[DFT-PBEsol] Al3AsSb2 (space group No. 44): polycrystalline longitudinal sound velocity = 4.968 km/s, polycrystalline shear wave velocity = 2.784 km/s, Debye temperature from elastic constants = 307.9 K
[B1WC] lanthanum zinc titanate (space group No. 148): average volume per atom = 12.0 A^3/atom [lab value: La2ZnTiO6 (P21/c): volume = 12.33 Å³/atom (diffraction)]